First-principles data

With r2SCAN meta-GGA, we obtain for the lithium lead bromide LiPbBr$_{3}$ (P2$_{1}$/m, #11) a cell length a of 7.146 Å, a cell length b of 4.450 Å and a c of 10.29 Å.

With PET-OMat-S (machine-learned potential), we obtain for the (11$\bar{2}$0) surface of CrMo$_{2}$CN$_{2}$ (P$\bar{6}$m2, #187) (5.6 Å film) a surface formation energy of 2.52 J/m^2.

Calculations on a neutral Zn vacancy (V$_{\mathrm{Zn}}$) in Sc-Ni-Zn compound Sc$_{4}$Ni$_{5}$Zn (P4/mmm, #123) (40-atom cell) with DFT (PBEsol) yield an average DOS within approximately ±0.4 eV of the Fermi level of 0.640 states/eV per atom.

Calculations on Sc$_{8}$TeS$_{3}$ (I4mm, #107) with PET-MAD-S 1.6 (machine-learned potential) yield a ΔH$_{f}$ of -1.19 eV/atom.

Calculations on the (110) surface of Mg3AuAg2 (P4/mmm) (9.3 Å film) with r2SCAN meta-GGA yield a mean distance to the closest neighbouring atom of 2.817 Å, a distance between the top and bottom atomic planes of the slab of 7.260 Å and a shortest nearest-neighbor distance of 2.778 Å.

Calculations on the (110) surface of SrAuAg (Pnma) (4.0 Å film) with r2SCAN meta-GGA yield an average DOS within approximately ±0.2 eV of the Fermi level of 0.233 states/eV per atom.

With DFT (PBEsol), we obtain for Cd incorporated on the Al sublattice (Cd$_{\mathrm{Al}}$) in Pd-Al compound Pd$_{2}$Al (Pnma, #62) (1 in 8) an energy of substitution of 1.83 eV.

With PET-OMat-S (machine-learned potential), we obtain for TaMoSi$_{2}$C$_{4}$ (P3m1, #156) a bulk modulus B of 200 GPa.

With PBEsol+SOC, we obtain for Si incorporated on the B sublattice (Si$_{\mathrm{B}}$) in CrGaB$_{2}$O$_{6}$ (R$\bar{3}$, #148) (1 in 8) a net spin magnetisation per cell of 13 Bohr magnetons, a max. atomic spin moment m$_{s}$ of 3.222 Bohr magnetons and a largest magnitude of the atomic orbital moment μ$_{L}$ of 0.034 Bohr magnetons.

Calculations on a neutral W vacancy (V$_{\mathrm{W}}$) (site 1 of 2) in hP16-WB$_{3}$ (48-atom cell) with AM05 yield an average DOS within approximately ±0.4 eV of the Fermi level of 0.260 states/eV per atom.

With HSE06 hybrid DFT, we obtain for the (10-10) surface of LaAg3Zn2 (P63/mmc) (3.9 Å film) a theoretical energy gap of 0.00 eV.

With r2SCAN meta-GGA, we obtain for a neutral Sn vacancy (V$_{\mathrm{Sn}}$) in magnesium gallium tin oxide MgGa$_{2}$SnO$_{6}$ (P$\bar{3}$m1, #164) (40-atom cell) an avg. 1NN radial relaxation around the defect (+ outward, − inward) of 0.211 Å and a max. displacement of host atoms of 0.212 Å.

Calculations on Al incorporated on the Cu sublattice (Al$_{\mathrm{Cu}}$) in barium copper zinc oxide Ba$_{2}$CuZnO$_{4}$ (P4/mmm, #123) (1 in 4) with r2SCAN meta-GGA yield a cell length a of 3.921 Å, a c of 9.087 Å, an avg. dopant–NN distance (4 neighbors) of 1.866 Å and a ΔV$_{atom}$/V$_{atom}$ of -0.115 %.

Calculations on Y2ScIrGa3Ge2 (Amm2) with r²SCAN+SOC yield a ΔH$_{f}$ of -0.89 eV/atom.

With HISS, we obtain for the (100) surface of gallium aluminum antimonide Ga$_{4}$AlSb$_{5}$ (I$\bar{4}$, #82) (14.5 Å film) an ionization energy of 5.24 eV.

With DFT (PBEsol), we obtain for the magnesium tin fluoride MgSnF$_{6}$ (P4/mmm, #123) a V/N of 16.4 Å3/atom.

Calculations on Ba4Ca4Zn3Cd (Cm) with PET-OMAD-S (machine-learned potential) yield a transverse sound velocity v$_{t}$ of the polycrystalline aggregate of 1.592 km s⁻¹ and a Debye temperature from elastic constants of 157.4 K.

With HSE06 hybrid DFT, we obtain for the lithium yttrium molybdenum oxide LiYMo$_{3}$O$_{8}$ (P3m1, #156) a cell length a of 5.748 Å and a c of 5.178 Å. Experiment gives LiYMo3O8 (P3m1) a = 5.781, c = 5.153 Å (hexagonal layered Mo3O8 type, powder XRD).

Calculations on a neutral vanadium vacancy (Vac$_{\mathrm{V}}$) (15-fold site) in vanadium carbide V$_{3}$C (Pmmn, #59) (32-atom cell) with HSE06 hybrid DFT yield an average DOS within approximately ±0.4 eV of the Fermi level of 0.452 states/eV per atom.

With r²SCAN+D3(BJ), we obtain for neutral Mo on the W site (Mo$_{\mathrm{W}}$) in niobium tungsten molybdenum sulfide NbW$_{2}$MoS$_{8}$ (Imm2, #44) (24-atom cell) an average DOS within approximately ±0.4 eV of the Fermi level of 0.273 states/eV per atom.

Calculations on Mn incorporated on the Ni sublattice (Mn$_{\mathrm{Ni}}$) (site 1 of 2) in Rh-Ni-Al compound RhNi$_{3}$Al$_{4}$ (P4/mmm, #123) (1 in 12) with DFT (PBEsol) yield an energy of substitution of 0.91 eV.

Calculations on the (100) surface of potassium indium telluride KInTe$_{2}$ (I4/mcm, #140) (4.3 Å film) with PBEsol+D3 yield a theoretical smallest direct gap of 2.057 eV.

Calculations on the Sc-Zr-Al compound ScZrAl (I4mm, #107) with r²SCAN+SOC yield an average DOS within approximately ±0.4 eV of the Fermi level of 0.767 states/eV per atom.

Calculations on the Ba-Mg-Ga compound BaMgGa (P4/nmm, #129) with r2SCAN meta-GGA yield an average DOS within approximately ±0.4 eV of the Fermi level of 0.686 states/eV per atom.

With vdW-DF2, we obtain for K incorporated on the La sublattice (K$_{\mathrm{La}}$) in magnesium lanthanum rhodium germanide MgLa$_{2}$Rh$_{3}$Ge$_{4}$ (P$\bar{4}$m2, #115) (1 in 8) an average DOS within approximately ±0.4 eV of the Fermi level of 0.639 states/eV per atom.

Calculations on a neutral Ba vacancy in BaCu2In (R-3m) (32-atom cell, from the pure elements) with r2SCAN meta-GGA yield a formation enthalpy of 2.50 eV.

With r²SCAN+SOC, we obtain for a neutral Se vacancy (site 1 of 3) in Zn3Se2Te (C222) (24-atom cell, from the pure elements) (remark: doubtful: it includes the strain energy of another functional's geometry) a formation enthalpy of 3.77 eV.

Calculations on the (110) surface of Nb-Mo-Ni compound Nb$_{2}$MoNi (P4/mmm, #123) (4.5 Å film) with r2SCAN meta-GGA yield an electron work function of 4.27 eV.

Calculations on F incorporated on the O sublattice (F$_{\mathrm{O}}$) (site 3 of 3) in Ca$_{3}$SiO$_{5}$ (P6$_{3}$mc, #186) (1 in 20) with SevenNet-l3i5+D3(BJ) (machine-learned potential) yield an energy of substitution of 1.42 eV.

Calculations on the vanadium chromium boride VCrB$_{2}$ (Amm2, #38) with r²SCAN-L yield an average DOS within approximately ±0.4 eV of the Fermi level of 0.539 states/eV per atom.

With HSE06 hybrid DFT, we obtain for Ca incorporated on the Sr sublattice (Ca$_{\mathrm{Sr}}$) in strontium lutetium oxide SrLu$_{2}$O$_{4}$ (Cmcm, #63) (1 in 4) a theoretical widest DOS gap near the Fermi level E$_{F}$ of 4.747 eV and a theoretical highest occupied to lowest unoccupied eigenvalue gap of 4.747 eV.

Calculations on the (110) surface of Ir3CoSi2 (Pmc21) (10.4 Å film) with DFT (PBEsol) yield an average DOS within approximately ±0.2 eV of the Fermi level of 0.754 states/eV per atom, a DOS spin polarization near E$_{F}$ of -9.57 % and a max. atomic spin moment m$_{s}$ of 1.095 Bohr magnetons.